Simulation summary

Compound	Symmetry	Theory	Volume [Å³/atom]	experiment
ordered AgTe$_{0.5}$S$_{0.5}$	Cmc2$_1$, No. 36	PET-MAD-S 1.6 (machine-learned potential)	25	-
NaLiO2	Cm	SevenNet-0+D3(BJ) (machine-learned potential)	10	-
MoNi$_2$Si$_2$	P4/mbm, No. 127	r²SCAN	12	-
Co$_6$Ni$_5$	P$\bar{1}$, No. 2	MACE-MPA-0 (machine-learned potential)	11	-
B$_3$LiN$_6$Sr$_4$	Im$\bar{3}$m, No. 229	r²SCAN	15	volume 14.80 Å³/atom (diffraction)
Al$_5$AsGaN$_5$	Cm, No. 8	GGA-PBEsol	12	-
CaGa$_6$Ni$_3$Pd	Amm2, No. 38	HSE	15	-
ordered K$_{2.5}$Li$_{0.5}$As	R$\bar{3}$m, No. 166	optB86b-vdW	32	-